DFT results

At the a hybrid's calculation of manganese's light (HSE06 ΔSCF on r2SCAN+U's structure, scaled to measurement) level, Ca$_4$ZnO$_5$ (calcium zinc oxide) in R$\bar{3}$m, No. 166 shows an energy of Mn²⁺'s emission of 1.687 eV.

At the a hybrid's calculation of manganese's light (HSE06 ΔSCF on r2SCAN+U's structure, scaled to measurement) level, AgMg$_2$InS$_4$ (silver magnesium indium sulfide) in Pmn2$_1$, No. 31 shows an energy of Mn²⁺'s emission of 2.121 eV.

At the a hybrid's calculation of manganese's light (HSE06 ΔSCF on r2SCAN+U's structure, scaled to measurement) level, ZnBe$_2$S$_3$ (zinc beryllium sulfide) in Fdd2, No. 43 shows an energy of Mn²⁺'s emission of 2.01 eV.

At the a hybrid's calculation of manganese's light (HSE06 ΔSCF on r2SCAN+U's structure, scaled to measurement) level, ilmenite-type MgSnO3 in R-3 shows an energy of Mn²⁺'s emission of 1.967 eV.